First-principles data

| Crystal | Symmetry | System | Functional | Result | expt. |
|---|---|---|---|---|---|
| CaSSe4 | No. 63 | - | MACE-MPA-0 (machine-learned potential) | average volume per atom 30.8 A^3/atom | - |
| wurtzite ZnTe | P63mc | - | PBEsol | lattice parameter along the a axis 4.281 angstrom; unit cell dimension c 7.046 angstrom; ρ 5.732 g/cm3; ⟨d_NN⟩ 2.627 angstrom; shortest Zn–X distance (X any atom) 2.627 angstrom | a = 4.31, c = 7.09 Å (wurtzite, 298 K); ZnTe (zincblende, F-43m): density 5.64 g/cm³ |
| rock-salt MgSe | Fm-3m | - | r2SCAN | lattice parameter along the a axis 5.464 angstrom; ρ 4.205 g/cm3; ⟨d_NN⟩ 2.732 angstrom; mean interatomic distance between magnesium and its 6 nearest neighbouring atoms 2.732 angstrom | a = 5.451 Å (NaCl type), density 4.27 g/cm³ (halite type) |
| NbMo | Pm-3m | 1 + 1 superlattice | PBEsol | bulk modulus K 232 GPa | - |
| WC-type NbN | No. 187 | pressure: 1.5 GPa | PET-OMat-S (machine-learned potential) | average volume per atom 11.1 A^3/atom | NbN (P-6m2) at ambient pressure: volume 10.44 Å³/atom (diffraction) |
| TiCuAl2 | P3m1 | - | PBEsol | average volume per atom 14.9 A^3/atom | - |
| kotulskite (PdTe) | P63/mmc | - | PBEsol | density of states within about 0.2 eV of the Fermi energy 0.472 states/eV per atom; mean carrier speed at the Fermi energy 6.005 10⁵ m/s; intraband plasma frequency ω_p (isotropic average) 5.929 eV; c-axis unscreened plasma energy 6.802 eV; orientationally averaged ρλ figure of merit 9.485 10⁻¹⁶ Ω m²; resistivity–mean free path product in the basal plane 11.74 10⁻¹⁶ Ω m² | - |
| Cs2AgBiBr6 | No. 225 | - | PBEsol | average volume per atom 35.1 A^3/atom | - |